Experimentally, NiSc (Pm-3m) has a volume of 15.94 Å³/atom (diffraction).
Q: What does rev-vdW-DF2 give for NiSc (No. 221)?
A: The V/N is 16 Å3/atom.

Measurements on IrLu (Pm-3m) find a volume of 18.50 Å³/atom (diffraction).
Task: estimate the revPBE+D3 result for CsCl-type IrLu.
Answer: V/N 18 Å3/atom

Q: What does DFT-r2SCAN give for KB6 (Pm-3m)?
A: The V/N is 11 Å3/atom.

Experimentally, NaB15 (Imma) has a volume of 7.92 Å³/atom (diffraction).
Task: estimate the r2SCANh result for NaB<sub>15</sub> (No. 74).
Answer: V/N 8 Å3/atom